* Y3SbBi2 (P-3m1): LDA V/N 28.9 Å³ per atom
* Au2SnInSb (P3m1): rVV10 V/N 26.3 Å³ per atom
* In2B2P3As (R3m): r2SCAN V/N 18.8 Å³ per atom
* AgGaTe2 (I-42d): r2SCAN V/N 30.6 Å³ per atom [experiment: volume 29.51 Å³/atom (diffraction)]
* Ga2GeTe (I-42d), pressurized to 4 GPa: r2SCAN V/N 24.9 Å³ per atom
* NiAs-type ScTe (P63/mmc): HSE06 V/N 25.3 Å³ per atom
* Pd5Zn2Cu (I4/mmm): BEEF-vdW V/N 15.0 Å³ per atom
* RuSn2 (I4/mcm), under biaxial strain of +2% in the (110) plane: HISS V/N 19.5 Å³ per atom [experiment: unstrained RuSn2 (I4/mcm): volume 19.37 Å³/atom (diffraction)]
* ordered CaIn0.5Ga0.5N (P4mm), pressurized to 9 GPa: LDA V/N 14.9 Å³ per atom
* Ta5W (P2/m): PET-MAD-S 1.6 (machine-learned potential) V/N 17.7 Å³ per atom
* Ag5Sn (P-62m): SG4 V/N 17.6 Å³ per atom
* CrPd4 (I4/m): r2SCAN (remark: not the ground state) V/N 14.8 Å³ per atom